Q: What does B3LYP give for MgK<sub>2</sub>ZnF<sub>6</sub> (Fm-3m, #225)?
A: The theoretical VBM–CBM gap is 8.26 eV.

Q: What does PBEsol+DMFT give for Fe<sub>2</sub>CrCSn (P4/mmm, #123) (+3% uniaxial strain along [001])?
A: The theoretical VBM–CBM gap is 0.00 eV.

Task: estimate the DFT (PBEsol) result for TaRhCo (P6<sub>3</sub>/mmc, #194) (+1.5% biaxial strain in the (0001) plane) (remark: without LO-TO splitting).
Answer: highest phonon wavenumber at q = 0 (without LO–TO splitting) 275 1/cm

Q: What does r2SCAN meta-GGA give for Mg<sub>2</sub>CdO<sub>3</sub> (Immm, #71)?
A: The volumetric mass density is 5.399 g/cm3, the nearest-neighbor distance averaged over all atoms is 2.110 Å, the lattice parameter a is 3.080 Å, the lattice constant b is 4.450 Å, the c-axis lattice parameter is 9.381 Å and the ⟨d⟩ from the Mg site to its 6 NNs is 2.165 Å.

Q: What does MACE-MPA-0 (machine-learned potential) give for rutile-type ruthenia (+2% biaxial strain in the (110) plane)?
A: The strain energy per atom is 11.81 meV per atom and the mean in-plane stress (negative in compression) is 8.746 GPa.

Task: estimate the evGW@r²SCAN result for Rb<sub>2</sub>TlInBr<sub>4</sub> (P2/m, #10).
Answer: theoretical lowest direct band-gap energy E<sub>dir</sub> 5.078 eV

Q: What does MACE-MPA-0 (machine-learned potential) give for Pb<sub>3</sub>CdSe<sub>3</sub>Te (R3m, #160) (remark: without LO-TO splitting)?
A: The highest phonon wavenumber at q = 0 (without LO–TO splitting) is 165 1/cm.

Q: What does PET-OMat-S (machine-learned potential) give for Ba2MnTeO6 (Fm-3m) (remark: not the ground state)?
A: The mean atomic volume is 14.5 Å^3/atom.
When it is measured, the volume is 13.82 Å³/atom (2 K, diffraction).